DFT results

B6 Fe19 Tb5 [P6/mmm] by GGA-PBE => atomic volume 12.6 Å^3/atom
GeSi4C [P3m1], +2% biaxial strain in the (0001) plane by GGA-PBEsol => atomic volume 17.6 Å^3/atom
La3Si2 [P4/mbm], at 3 GPa by LDA => atomic volume 25.1 Å^3/atom
B2 Cd1 Hf1 O6 [R-3], under biaxial strain of +2.4% in the (0001) plane by MACE-MPA-0 (machine-learned potential) => atomic volume 11.5 Å^3/atom
Nb1 Sb2 [C2/m], under biaxial strain of +0.8% in the (010) plane by r²SCAN => atomic volume 23.1 Å^3/atom [experimental value: unstrained Nb1 Sb2 (C2/m): volume = 22.35 Å³/atom (diffraction)]
alpha-MnSO4, ferromagnetic by AM05 => atomic volume 11.8 Å^3/atom [experimental value: MnSO4 (Cmcm): volume = 12.09 Å³/atom (diffraction)]
In2PSb [P3m1], +1% biaxial strain in the (0001) plane by LDA => atomic volume 29.5 Å^3/atom
Cu1 In1 O8 W2 [P2] by PBE+U => atomic volume 12.3 Å^3/atom [experimental value: Cu1 In1 O8 W2 (C2/c): volume = 11.68 Å³/atom (diffraction)]
Al1 Hf2 N3 [Immm], at p = 12 GPa by PET-OMat-S (machine-learned potential) => atomic volume 10.3 Å^3/atom
C6 Nb1 Si5 [P3m1], under biaxial strain of -0.8% in the (0001) plane by r²SCAN => atomic volume 10.8 Å^3/atom
Ge [Ia-3], under biaxial strain of -1.5% in the (110) plane by GFN1-xTB (tight binding) => atomic volume 22.2 Å^3/atom [experimental value: unstrained Ge (Fd-3m): volume = 22.64 Å³/atom (298 K, diffraction)]
Ag1 Na1 S1 [I4/mmm] by LAK => atomic volume 28.2 Å^3/atom
Al1 As1 In1 P1 [P3m1] by GGA-PBE => atomic volume 24.9 Å^3/atom
Bi1 Cd1 Sb1 Sn1 [R3m], under biaxial strain of +1.5% in the (0001) plane by GGA-PBEsol => atomic volume 36.2 Å^3/atom
Nb1 S2 Se2 Ta1 [P3m1], under biaxial strain of -1.5% in the (0001) plane by PBE+D3(BJ) => atomic volume 19.5 Å^3/atom
Br2 N2 Sr2 Ti1 [I4/mmm], at p = 5 GPa by GGA-PBEsol => atomic volume 17.8 Å^3/atom
HfZrCN [R3m], -3.6% biaxial strain in the (10-10) plane by GGA-PBEsol => atomic volume 11.4 Å^3/atom
Al3 As3 In1 P1 [Pm], uniaxial strain ε = -0.8% along [001] by GFN1-xTB (tight binding) => atomic volume 22.5 Å^3/atom
KAg2BN2 [I4/mmm] by RPBE => atomic volume 16.6 Å^3/atom
CsSrAl7Ge [P4mm] by GGA-PBE => atomic volume 23.6 Å^3/atom
ordered Sn0.5Ge0.5 [F-43m], under biaxial strain of +3% in the (001) plane by RPBE => atomic volume 32.1 Å^3/atom
Bi1 Ga1 Se2 Te1 [P3m1], at p = 0.5 GPa by rev-vdW-DF2 => atomic volume 26.7 Å^3/atom
Se [C2/m], at p = 6 GPa by GGA-PBEsol => atomic volume 20.3 Å^3/atom [experimental value: Se (P21/c) at ambient pressure: volume = 29.81 Å³/atom (299 K, diffraction)]
cubic perovskite PbSnO3 by BLYP => atomic volume 14.5 Å^3/atom [experimental value: PbSnO3 (Fd-3m): volume = 15.39 Å³/atom (diffraction)]